crystal, space group, case, observed, theory, remark, volume [Å³ per atom]
C7H7ClO4, P-1, -, "volume 10.36 Å³/atom (120 K, diffraction)", HSE06+D3, -, 10.3
rhombohedral FeLa2LiO6, R-3, +0.75% uniaxial strain along [0001], -, SevenNet-0 (machine-learned potential), not the ground state, 11.7
monoclinic SnZrMg2N4, P2/m, -, -, GGA-PBEsol, -, 11.3
trigonal Al2TeO6, P-31m, -3% biaxial strain in the (11-20) plane, -, r²SCAN, -, 8.9
cubic Bi2CdGa, Fm-3m, -, -, rMS-RPBEl, -, 26.2
L21-AlNi2Ti, -, +1.6% biaxial strain in the (001) plane, -, r²SCAN, -, 12.7
trigonal Ta2Li2Se3S, P3m1, -, -, GGA-PBEsol, -, 17.1
orthorhombic AgNCO, Cmcm, at 8 GPa, -, r2SCAN+D3(BJ), -, 12.0
monoclinic PbSrSCl2, P2/m, -, -, r2SCAN+rVV10, -, 29.2
Cs2SnPbSe6, P1, +1% biaxial strain in the (001) plane, -, r²SCAN, -, 37.1
orthorhombic C2N2Te, Cmce, -, -, r2SCAN+D3(BJ), -, 21.5
monoclinic Mg3P2, C2/m, -, Mg3P2 (Pn-3m): volume 20.75 Å³/atom (diffraction), mBEEF, -, 19.7
triclinic C10H10AuN2Se8, P-1, -, -, PET-OMAD-S+D3(BJ) (machine-learned potential), -, 13.2
rutile SnO2, P42/mnm, +1.5% biaxial strain in the (100) plane, unstrained SnO2 (P42/mnm): volume 11.91 Å³/atom (diffraction), HSE, -, 12.1
MnRhNiZn, Pmmm, -, -, GGA-PBEsol, -, 12.5
Sc5Co4Sb, P4/mmm, spins ferromagnetic, -, r²SCAN, doubtful, 17.2
tetragonal TaAlPb2O6, P4/mmm, -, -, GGA-PBEsol, -, 12.2
C9H14F6N2O4, P21, -, -, SevenNet-0+D3(BJ) (machine-learned potential), -, 9.1
TlSe-type GaInSe2, -, started as I4cm, -, WC, -, 25.5
monoclinic AuAg2RbS2, C2/m, C2/m order with 67% unlike pairs, -, r²SCAN, -, 28.4
cubic Mn3Si, Pm-3n, -, Mn3Si (Fm-3m): volume 11.71 Å³/atom (diffraction), GGA-PBEsol, -, 10.6
orthorhombic Au2V, Cmcm, -0.5% biaxial strain in the (001) plane, unstrained Au2V (Cmcm): volume 15.93 Å³/atom (diffraction), PET-OMat-S (machine-learned potential), doubtful, 16.6
tetragonal Ti2SiAsTe2, P-4m2, -, -, rVV10, -, 21.8
orthorhombic PtCo2SiGe, Amm2, at 6 GPa, -, MACE-MPA-0 (machine-learned potential), -, 13.7